Calculated properties

- β-RuP4 (space group P-1): DFT (PBE) unit-cell edge length a 4.741 angstrom, unit-cell edge length b 7.196 angstrom, lattice parameter c 7.575 angstrom [measured: a = 4.713 Å (diffraction, on the paper's own axes)]
- MoHfCN (space group P3m1): MACE-MPA-0 (machine-learned potential) (remark: without LO-TO splitting) top zone-centre optical mode 534 cm-1
- KNaLa2Ti4O12 (space group Imm2): DFT (PBE) mixing energy relative to KLaTi₂O₆ and NaLaTi₂O₆ in the Amm2 structure 1.082 meV per atom
- D019 Co₃W, neutral Co on the W site, 24-atom cell, Co-rich: PET-OMat-S (machine-learned potential) formation enthalpy 0.8 eV
- Pt-Ni compound PtNi₂ (space group P-3m1), (10-11) slab, 4.3 Å film: DFT (PBEsol) specific surface energy 2.4 J m-2
- hafnium zirconium nitride (HfZrN₂) (space group P4/mmm), (110) slab, 9.0 Å film: DFT (PBEsol) vacuum work function 2.2 eV
- tungsten mononitride (WN) (space group P6₃mc), (10-10) slab, 5.1 Å film: rev-vdW-DF2 vacuum work function 5.2 eV [measured: WN (phase not stated): work function 5 eV (capacitor top electrode material)]
- monoclinic indium monoselenide, atomically thin sheet, 3 layers: PBE+D3(BJ) VBM depth below vacuum 5.5 eV
- silicon ditelluride (SiTe₂) (space group I-42d), (110) slab, 15.5 Å film: DFT (PBEsol) EA 4.5 eV
- palladium (Pd): DFT (r2SCAN) average DOS within approximately ±0.2 eV of the Fermi level 2.058 states/eV per atom, average Fermi velocity 2.904 10⁵ m/s
- Ni-Cu-Ag-Sn compound Ni₃Cu₂Ag₃Sn₄ (space group P2/m): PW91 average DOS within approximately ±0.4 eV of the Fermi level 0.417 states/eV per atom
- GaAl₃P₂As₂ (space group Pm): AM05 (remark: doubtful: it includes the strain energy of another functional's geometry) mixing energy relative to Al₂PAs and Ga₂PAs in the Pmn21 structure -0.336 meV per atom
- Ta-Co-Al compound TaCo₂Al (space group P4/mmm), (110) slab, 3.9 Å film: DFT (PBE) (remark: doubtful: it includes the strain energy of another functional's geometry) specific surface energy 2.4 J m-2
- GeSi5 (space group Cm), P substituting for Si (site 1 of 10), 1 in 30: DFT (PBEsol) (remark: doubtful) substitution energy 0.0 eV
- hafnium molybdenum nitride (HfMoN₂) (space group P-6m2), (11-20) slab, 7.4 Å film: BLYP (remark: doubtful: it includes the strain energy of another functional's geometry) specific surface energy 1.0 J m-2
- titanium indium aluminum carbide (Ti₄InAlC₂) (space group P-6m2), neutral Al on the Ti site (site 1 of 2), 32-atom cell, from the pure elements: PET-OMat-S (machine-learned potential) formation enthalpy 1.9 eV
- cubic strontium disilicide, As-on-Si substitution, 1 in 16: r²SCAN+D3(BJ) (remark: doubtful: it includes the strain energy of another functional's geometry) substitution energy -0.2 eV
- Zn₂MgSi₃N₆ (space group Cm): PBE+D3(BJ) (remark: doubtful) static dielectric constant ε0 10
- GaIn₂PSb₂ (space group Imm2): MACE-MPA-0 (machine-learned potential) average volume per atom 30 Å³/atom
- Ge₅Si (space group P3m1), neutral Ge on the Si site, 24-atom cell, Si-rich: DFT (LDA) (remark: doubtful) formation enthalpy -0.1 eV
- D019 AlMg₃: DFT (PBE) average DOS within approximately ±0.4 eV of the Fermi level 0.430 states/eV per atom, frequency of the highest optical mode at Γ in the computed cell 277.7 cm-1
- SnSi2O6 (space group C2): PBE+D3 average volume per atom 14 Å³/atom
- indium(III) antimonide (InSb): PET-OMAD-S (machine-learned potential) formation energy per atom -0.1 eV atom⁻¹ [measured: formation enthalpy -30.5 kJ/mol (cubic, 298 K)]
- Al₅In₂AsSb₆ (space group P1), Pb-on-Al substitution (site 4 of 5), 1 in 10: DFT (PBEsol) calculated occupied-unoccupied gap 0.000 eV
- Ga5AlN6 (space group R3), O substituting for N (site 4 of 4), 8.33% O: DFT (PBE) unit-cell edge length a 5.578 angstrom, lattice parameter c 15.75 angstrom, mean dopant-site bond length (CN = 4) 2.037 angstrom, per-atom volume change ΔV/V0 1.905 %
- LaOs2Si2 (space group I4/mmm): WC (remark: doubtful: it includes the strain energy of another functional's geometry) formation energy per atom -0.7 eV atom⁻¹
- Remeika phase Sn₁₃Rh₄Ca₃, Pb-on-Sn substitution (12-fold site), 1 in 26: TPSS average DOS within approximately ±0.4 eV of the Fermi level 0.404 states/eV per atom
- indium(III) nitride (InN), (11-20) slab, 8.8 Å film: PET-MAD-S 1.6 (machine-learned potential) specific surface energy 1.5 J m-2
- γ-SnF2 (space group P41212), (001) surface, 6.2 Å film: HSE06@PBE calculated Eg 4.0 eV
- barium palladium oxide (Ba₂PdO₃) (space group Immm), (100) slab, 3.9 Å film: DFT (PBEsol) calculated Eg 0.5 eV
- Pt (space group Fm-3m), Pd substituting for Pt, 1 in 27: DFT (PBEsol) (remark: doubtful) average DOS within approximately ±0.4 eV of the Fermi level 1.547 states/eV per atom
- tungsten titanium telluride (WTiTe₄) (space group P-6m2), Sb-on-Te substitution (next to 3 W), 1 in 16: rev-vdW-DF2 substitution energy 1.1 eV